{"formula": "ilmenite (TiFeO3)", "xc": "DFT (r2SCAN)", "magnetization M [μB per atom]": 0.8}
{"formula": "KMnS2", "sg": "C2/c", "case": "(001) face, film thickness 4.9 Å", "xc": "DFT (PBE)", "magnetization M [μB per atom]": 1.0}
{"formula": "CrPCl", "sg": "P3m1", "case": "free-standing 2D crystal, 2 ML", "xc": "hybrid DFT (HSE06)", "magnetization M [μB per atom]": 0.7}
{"formula": "AgCrP2Se6", "sg": "C2", "case": "free-standing 2D crystal, 2 ML", "xc": "rev-vdW-DF2", "magnetization M [μB per atom]": 0.3}
{"formula": "FeCoNi2B2", "sg": "Fmm2", "xc": "DFT (r2SCAN)", "magnetization M [μB per atom]": 0.7}
{"formula": "Fe3Pt", "case": "thin film exposing the (111) face, ~9 Å thick, outermost Fe replaced by Mn", "xc": "DFT (PBE)", "remark": "doubtful", "magnetization M [μB per atom]": 2.5}
{"formula": "Co2ZnSn", "sg": "P4/mmm", "xc": "DFT (PBEsol)", "magnetization M [μB per atom]": 0.1}
{"formula": "NiCuO4", "sg": "Imma", "case": "(110) face, film thickness 4.0 Å", "xc": "DFT (PBEsol)", "magnetization M [μB per atom]": 0.2}
{"formula": "FeCoNi", "sg": "Imm2", "case": "(010) face, film thickness 5.3 Å", "xc": "DFT (PBEsol)", "magnetization M [μB per atom]": 1.7}
{"formula": "Pd", "case": "thin film exposing the (10-10) face, ~9 Å thick, outermost Pd replaced by Ni", "xc": "DFT (LDA)", "magnetization M [μB per atom]": 0.5}
{"formula": "CoNiSi2", "case": "thin film exposing the (110) face, approximately 9 Å in thickness, {110}-oriented in the parent tetragonal frame, iron in place of the outermost cobalt", "xc": "DFT (PBE)", "magnetization M [μB per atom]": 0.2}
{"formula": "CoCu", "sg": "P-6m2", "xc": "DFT (PBE)", "magnetization M [μB per atom]": 0.8}
{"formula": "L12 Ni3Pd", "xc": "DFT (PBEsol)", "magnetization M [μB per atom]": 0.6, "experiment": "Ni0.75Pd0.25 (alloy, Fm-3m): saturation moment per atom = 0.59 μB"}
{"formula": "CoPd", "sg": "P63/mmc", "xc": "DFT (PBEsol)", "magnetization M [μB per atom]": 1.1, "experiment": "CoPd (Fm-3m): saturation moment per atom = 1.16 μB (extrapolated to 0 K and infinite field, magnetic induction)"}
{"formula": "Ti", "case": "thin film exposing the (001) face, ~12 Å thick, outermost Ti replaced by Fe", "xc": "DFT (PBE)", "magnetization M [μB per atom]": 0.7}
{"formula": "CoNiAl2", "sg": "P4/mmm", "xc": "DFT (LDA)", "magnetization M [μB per atom]": 0.0}
{"formula": "NaFeO2", "sg": "R-3m", "case": "(11-20) face, film thickness 4.3 Å", "xc": "DFT (LDA)", "magnetization M [μB per atom]": 0.7}
{"formula": "CaMnFeAs2", "sg": "I-4m2", "xc": "DFT (LDA)", "magnetization M [μB per atom]": 0.5}
{"formula": "Fe3Si", "sg": "Fm-3m", "case": "(110) surface, 5.9 Å film", "xc": "DFT (PBE)", "magnetization M [μB per atom]": 1.6}
{"formula": "epsilon-Fe3Ge", "case": "(0001) face, film thickness 8.3 Å", "xc": "PW91", "magnetization M [μB per atom]": 1.6}
{"formula": "MoPtS3Se", "sg": "Pm", "xc": "rVV10", "magnetization M [μB per atom]": 0.0}
{"formula": "Pr2O3", "sg": "P-3m1", "case": "(0001) surface, 5.9 Å film", "xc": "DFT (r2SCAN)", "magnetization M [μB per atom]": 0.8}
{"formula": "VRuNb2O8", "sg": "Immm", "xc": "PBEsol+U", "remark": "doubtful", "magnetization M [μB per atom]": 0.1}
{"formula": "PtFe", "case": "thin film exposing the (110) face, roughly 8 angstroms thick", "xc": "DFT (PBEsol)", "magnetization M [μB per atom]": 1.7}
{"formula": "MnFePtCo", "sg": "P4mm", "case": "(110) face, film thickness 8.0 Å", "xc": "DFT (PBEsol)", "magnetization M [μB per atom]": 2.1}
{"formula": "BaMnAu2", "sg": "P4/mmm", "case": "(110) face, film thickness 7.3 Å", "xc": "DFT (PBEsol)", "magnetization M [μB per atom]": 1.1}
{"formula": "Cr3Fe4", "sg": "C2/m", "case": "(100) face, film thickness 12.4 Å", "xc": "DFT (PBEsol)", "remark": "doubtful", "magnetization M [μB per atom]": 1.4}
{"formula": "O'3-NaNiO2", "sg": "C2/m", "case": "(100) face, film thickness 7.5 Å", "xc": "DFT (PBEsol)", "magnetization M [μB per atom]": 0.2}
{"formula": "face-centered cubic Co", "case": "(111) face, film thickness 8.1 Å", "xc": "DFT (PBE)", "magnetization M [μB per atom]": 1.7}
{"formula": "Ni2PtFe3", "sg": "C2/m", "xc": "DFT (PBE)", "magnetization M [μB per atom]": 1.6}
{"formula": "D03 Mn3Si", "xc": "DFT (r2SCAN)", "magnetization M [μB per atom]": 0.7}
{"formula": "CoMn", "sg": "Pm-3m", "case": "(110) face, film thickness 7.9 Å", "xc": "DFT (PBEsol)", "magnetization M [μB per atom]": 1.9}